Computed values

Compound	Symmetry	Case	Theory	Remark	Result	experiment
Ti2NiP	P21/m, monoclinic	(001) surface, 12.9 Å thick layer	r²SCAN	-	work function φ 2.92 eV	-
ZnSnSb2	I-42d, tetragonal	substitutional Na impurity at the Zn site, 1 of 8 replaced	SOGGA11	-	calculated energy of the lowest unoccupied state relative to the highest occupied state 0.000 eV	-
CrF5	Pbcm, orthorhombic	-	optB88-vdW	doubtful: it includes the strain energy of another functional's geometry	formation energy -2.45 eV per atom	formation enthalpy -1244 kJ/mol (give or take 0.021, at 298 K, from gas-phase and heterogeneous equilibria)
Sr3LaPt8	Cm, monoclinic	neutral Pt-site vacancy (site 1 of 4), relative to the pure elements, supercell of 36 atoms	r²SCAN	-	ΔE_f 2.24 eV	-